First-principles data

r2SCAN+D3(BJ) gives Cuᵢ⁰ in Mg₃ICl₅ (space group P31m) (27-site supercell, all Δμ = 0 relative to the elemental phases) a formation energy of 3.8 eV.

DFT (LDA) gives the (100) SnSi₂CGe₂ surface (space group Imm2) (d_slab = 5.6 Å) a work function of 5.0 eV.

DFT-PBEsol gives TaInS2 (space group P-6m2) (remark: doubtful: it includes the strain energy of another functional's geometry) a formation energy of -1.0 eV per atom.

DFT-r2SCAN gives the (010) Zr₂SiGe surface (space group Pmn2₁) (d_slab = 14.0 Å) (remark: doubtful: it includes the strain energy of another functional's geometry) a surface energy of 2.2 J/m².

DFT-PBEsol gives the (110) Mn₂CdSi surface (space group P4/mmm) (d_slab = 5.8 Å) a density of states within about 0.2 eV of the Fermi level of 0.857 states/eV per atom, a spin polarisation near the Fermi level of -22.71 % and a largest spin moment on one atom of 2.826 μB.

r2SCAN+D3(BJ) predicts that 1T-VS2 (space group P-3m1) has a lattice constant a of 3.176 Å and a lattice constant c of 5.798 Å. Measurements on VS2 (P-3m1) find a = 3.23 Å.

vdW-DF-cx predicts that V_Mo⁰ in TaMoS₂Se₂ (space group P3m1) (24-site supercell, all Δμ = 0 relative to the elemental phases) (remark: doubtful: it includes the strain energy of another functional's geometry) has a formation energy of 5.5 eV.

WC predicts that the (010) CrVP₂ surface (space group Imm2) (d_slab = 6.3 Å) (remark: doubtful) has a density of states within about 0.2 eV of the Fermi level of 0.952 states/eV per atom.